We ran r2SCAN on SnMn3Rb2O9 [P63/m] and found that its net moment is 0.60 μB/atom.
When cubic barium titanium oxide [Pm-3m] (+1.5% biaxial strain in the (110) plane, other dimensions held) is calculated with GW (G₀W₀@LDA), the calculated band gap is 2.97 eV. Experimentally, unstrained BaTiO3 (Pm-3m) has a band gap of 3.41 eV (thermal gap from high-temperature equilibrium conductivity (above 600 C), conductivity minimum vs PO2).
When Bi2V3Sc3 [Amm2] (at 0.5 GPa) is calculated with PET-OMat-S (machine-learned potential), the volume is 20.2 Å³/atom.
We ran LDA on MoWS4 [R3m] (+3% biaxial strain in the (0001) plane) (remark: doubtful: the gap is so narrow that the bands may be inverted) and found that its mean electron mass is 0.58 m_e.
When TiHfSi2O8 [I-4m2] (+2.4% biaxial strain in the (001) plane, other dimensions held) is calculated with PBE (remark: doubtful), the energy relative to the unstrained cell is 14.31 meV/atom.
When CuSn3O4 [P4mm] (+1.6% biaxial strain in the (001) plane) is calculated with r²SCAN+rVV10, the density of states within about 0.2 eV of the Fermi level is 0.208 states/eV per atom.
When ZnGaScO4 [R3m] is calculated with HSE06, the calculated band gap is 3.97 eV.
We ran PET-OMat-S (machine-learned potential) on Cu2ThSi2 [I4/mmm] and found that its energy of formation is -0.57 eV/atom.
When Mo4GaSe4S4 [Cm] (-1.5% uniaxial strain along [001]) is calculated with PBEsol, the volume is 18.3 Å³/atom.
When fluorite-type magnesium difluoride is calculated with LDA, the calculated smallest direct gap is 6.777 eV. In the lab, MgF2 (P42/mnm) shows an optical gap of 11.8 eV (single crystal).
We ran PBE on magnesium germanium nitride [P3m1] (-0.8% uniaxial strain along [0001]) (remark: doubtful: the gap is so narrow that the bands may be crossed or inverted) and found that its calculated smallest direct gap is 0.048 eV. As measured, MgGeN2 (Pna21) has a band gap of 4.28 eV (film, optical transmittance).
We ran MACE-MPA-0 (machine-learned potential) on Co2LaGeSi [I4mm] (remark: without LO-TO splitting) and found that its top optical phonon is 336 cm-1.